| Compound | Symmetry | Case | Functional | Remark | Computed minimum direct band gap [eV] | expt. |
|---|---|---|---|---|---|---|
| Ge2Si | C2/c | (001) surface, 12.9 Å film, hydrogen-capped | HSE06@PBE | - | 1.465 | - |
| Ge5STe4 | Cm | (010) surface, 8.1 Å film | PBEsol | doubtful | 0.669 | - |
| ordered Hf0.5Zr0.5O2 | Pc, No. 7 | - | PBE | - | 4.207 | - |
| TiSiC2 | P63mc | (10-10) surface, 5.5 Å film | PBE | - | 0.571 | - |
| chalcostibite-type copper antimony diselenide | - | (010) surface plane, film 8.1 angstroms in thickness | PBEsol | - | 0.888 | - |
| ordered Mg0.25Zn0.75S0.5Se0.5 | P3m1, No. 156 | (11-20) surface plane, film 9.8 angstroms in thickness | HSE06@PBE | - | 3.305 | - |
| ordered W0.5Mo0.5S0.5Se1.5 | Cm, No. 8 | - | LDA | - | 1.255 | - |
| alpha-gallium mononitride | - | - | r²SCAN | - | 2.524 | band gap = 3.39 eV (wurtzite, 298 K) |
| As2 Ga3 Sb1 | P3m1, No. 156 | (11-20) surface plane, film 8.4 angstroms in thickness | HSEsol | - | 1.548 | - |
| Bi1 I1 O2 Sr1 | Cmcm, No. 63 | (100) surface plane, film 11.7 angstroms in thickness | r2SCAN+D3(BJ) | - | 2.037 | - |
| β-gallium sesquioxide | - | (100) surface plane, film 17.9 angstroms in thickness | PBEsol+D3 | - | 2.183 | bulk Ga2O3 (β, C2/m): smallest direct gap = 4.9 eV (ARPES) |
| C1 Li1 | Immm, No. 71 | - | HSE06@PBE | - | 4.573 | - |
| cubic indium mononitride | - | - | HSE06 | - | 0.387 | band gap = 0.61 eV (zincblende, direct) |
| wurtzite aluminium antimonide | - | (11-20) surface plane, film 6.5 angstroms in thickness | HSE06@PBE | - | 1.425 | AlSb (F-43m): smallest direct gap = 2.22 eV (single crystal, 300 K, p-type, electroreflectance) |
| NaAuO2 | C2/m | (100) surface, 8.9 Å film | PBE0@PBE | - | 3.832 | - |
| BaAlSiH | P3m1 | - | HSE03 | - | 1.584 | - |
| 2H-molybdenum(IV) telluride | P63/mmc, No. 194 | nanosheet, 3-layer | GLLB-SC | - | 1.465 | bulk MoTe2 (P63/mmc): smallest direct gap = 1.03 eV (room-temperature photoluminescence) |
| ordered In0.5Al0.5P0.5As0.5 | Pm, No. 6 | - | PBE0@PBE | - | 2.393 | - |
| epsilon-molybdic anhydride | - | nanosheet, thickness 1 layer | PBEsol | - | 2.271 | MoO3 (orthorhombic alpha-MoO3, Pnma): smallest direct gap = 3.2 eV (nanostructure, diffuse reflectance spectroscopy) |
| Ge3 Si2 Sn1 | Imm2, No. 44 | (010) surface plane, slab thickness 12.1 Å, H-passivated | HSEsol | - | 1.145 | - |
| CsI3 (caesium triiodide) | Pnma, No. 62 | (001) surface plane, film 10.5 angstroms in thickness | r²SCAN | - | 2.180 | bulk CsI3 (Pnma): band gap = 1.79 eV (single crystal) |
| tetragonal hafnium(IV) oxide | - | (100) surface plane, film 8.9 angstroms in thickness | PBEsol | - | 3.322 | bulk HfO2 (phase not stated): smallest direct gap = 5.9 eV |
| ordered WS1.25Se0.75 | Cm, No. 8 | nanosheet, thickness 1 layer | PBE+D3(BJ) | - | 1.807 | - |
| SbBr3 (antimony(III) bromide) | C2/m, No. 12 | nanosheet, 2-layer | LDA (VWN) | - | 2.305 | - |